Computed values

formula  symmetry  case  functional  result  lab value
LuB2C2  P4/mbm  -  r²SCAN  ρ 7.562 g/cm^3; mean nearest-neighbor separation 1.734 angstrom; a 5.302 angstrom; lattice parameter c 3.446 angstrom; average bond length from Lu to its 16 closest atoms 2.658 angstrom  a = 5.321, c = 3.447 Å (neutron powder diffraction)
VWN₂  Imm2  (100) face, slab thickness = 7.1 Å  MACE-MPA-0 (machine-learned potential)  surface energy γ 2.0 J/m^2  -